Computed values

## FeKH₄P₄O₁₄ [P1̄, triclinic]
the RPA on the spins' coupling (on r2SCAN+U's orbitals) results
remark: too small to rank the orders
E_AFM − E_FM (RPA): -1 meV per magnetic atom

## zirconium vanadium oxide (ZrVO₄) [P2/c, monoclinic]
spin-polarised G0W0 from HSE06 (with r2SCAN+U's spin-orbit coupling added) results
energy separation between spin-up and spin-down conduction band minima from one-shot GW on HSE06 with spin-orbit interaction: 0.00 eV
E_g (HSE06+G0W0+SOC): 2.97 eV
onset of unoccupied d states measured from E_C (G0W0+SOC, HSE06 starting point): 0.00 eV

## LiFe3Ni12 [Im-3m], (211) surface
r2SCAN meta-GGA results
surface energy per unit area: 2.5 J/m^2

## icosahedral boron arsenide (B₆As), (101̄4) surface
r2SCAN meta-GGA results
remark: may be polar
surface energy per unit area: 2.8 J/m^2

## Ni₂Th₃B₂C₃ [I4/mmm, tetragonal]
r2SCAN meta-GGA results
heat of formation: -0.5 eV per atom

## yttrium nickel germanide (Y₄NiGe₈) [Pmm2, orthorhombic]
r2SCAN meta-GGA results
compression modulus: 84 GPa

## intermetallic Mg₃In₅ [I4/mmm, tetragonal]
the RPA on formation and cohesion (on r2SCAN's orbitals) results
RPA cohesive energy: 2.12 eV per atom

## yttrium cobalt telluride (Y₄CoTe) [Pnma, orthorhombic]
r2SCAN meta-GGA results
calculated band-gap energy: 0.0 eV

## NiAsO3 [P1]
r2SCAN+U results
crystallographic density D_x: 5.02 g/cm^3
energy above the convex hull of competing phases: 55 meV atom⁻¹

## calcium molybdenum boride (CaMoB₃) [P2₁/m, monoclinic]
r2SCAN meta-GGA results
compression modulus: 175 GPa

## Fe5Ni3 [P4/mmm]
r2SCAN meta-GGA results
heat of formation: -0.1 eV per atom

## ZrRh6Ge3P [P-6m2]
r2SCAN meta-GGA results
crystallographic density D_x: 9.82 g/cm^3
energy above the convex hull of competing phases: 32 meV atom⁻¹
cohesive energy per atom: 5.58 eV per atom
density of states at the Fermi energy: 0.45 per eV per atom

## yttrium molybdenum oxide (Y₂Mo₂O₇) [I4₁/a, tetragonal]
r2SCAN+U results
modulus of rigidity (G): 92 GPa
modulus of elasticity: 239 GPa

## Al₂CTe [I4̄2d, tetragonal]
HSE06 hybrid DFT results
calculated direct gap E_g^dir: 1.38 eV

## chalcopyrite CuGaTe2 [I-42d], no spin
r2SCAN+rVV10 results
heat of formation: -0.3 eV per atom
measured: CuGaTe2 (I-42d): formation enthalpy -168.2 kJ/mol

## intermetallic LaAu₂ [P6/mmm, hexagonal]
r2SCAN meta-GGA results
heat of formation: -0.9 eV per atom

## lead zinc fluoride (PbZn₂F₆) [P3̄1m, trigonal]
r2SCAN meta-GGA results
volume per atom: 14 Å^3/atom

## Cu4P3Se4 [P-1]
HSE06 hybrid DFT results
calculated direct gap E_g^dir: 1.91 eV

## SrSbF₅ [Pbcm, orthorhombic]
r2SCAN meta-GGA results
total magnetic moment per atom: 0.0 μB/atom

## barium mercury sulfide (BaHgS₂) [Pmc2₁, orthorhombic], (010) surface
r2SCAN meta-GGA results
surface energy per unit area: 0.5 J/m^2

## C38-type AlMnGe
r2SCAN meta-GGA results
largest atomic magnetic moment: 2.56 Bohr magnetons
μ_0M_s: 0.62 T
spin polarization ratio at the Fermi energy (absolute value): 46 %
energy advantage of parallel spin alignment over the best alternative arrangement: 24.7 meV per magnetic atom
measured: ordered moment 1.4 μB (powder, for Mn, neutron diffraction), saturation magnetisation 0.369 T (tetragonal, single crystal, 298 K, magnetization curves)

## (100) GeIrO₄ surface [Cmmm, orthorhombic]
r2SCAN meta-GGA results
surface energy per unit area: 1.2 J/m^2

## barium ruthenium oxide (Ba₃Ru₂O₉) [R3̄c, rhombohedral]
r2SCAN+DMFT at 600 K results
magnetic-ion contribution to the states at the poorer edge of the DMFT gap (0 if there is no gap or a wide band sets it): 0.00 %

## intermetallic MnCoAl₂ [P4/mmm, tetragonal]
r2SCAN meta-GGA results
total magnetic moment per atom: 0.6 μB/atom

## ScZrFe4 [F-43m]
r2SCAN meta-GGA results
compression modulus: 131 GPa

## barium bismuth oxide (BaBi₂O₆) [P3̄1m, trigonal]
an optimally tuned hybrid with spin-orbit coupling results
calculated band-gap energy: 3.4 eV
measured: optical gap 2.6 eV (diffuse reflectance)

## (301) intermetallic Zr₂Ir surface [I4/mcm, tetragonal]
r2SCAN meta-GGA results
vacuum work function: 3.6 eV

## Na3PS4 [I-43m], (100) surface
r2SCAN+rVV10 results
surface energy per unit area: 0.4 J/m^2

## Cs₂Al₂O₉P₂ [P1̄, triclinic]
HSE06 hybrid DFT results
calculated band-gap energy: 6.7 eV

## strontium iron iridium oxide (Sr₄FeIrO₈) [Cmmm, orthorhombic]
r2SCAN meta-GGA results
modulus of rigidity (G): 57 GPa
modulus of elasticity: 148 GPa

## Rb₂GeTeO₆ [R3, rhombohedral]
r2SCAN meta-GGA results
total magnetic moment per atom: 0.0 μB/atom

## (121) intermetallic BaAu₂Cd₅ surface [Immm, orthorhombic]
r2SCAN meta-GGA results
vacuum work function: 3.5 eV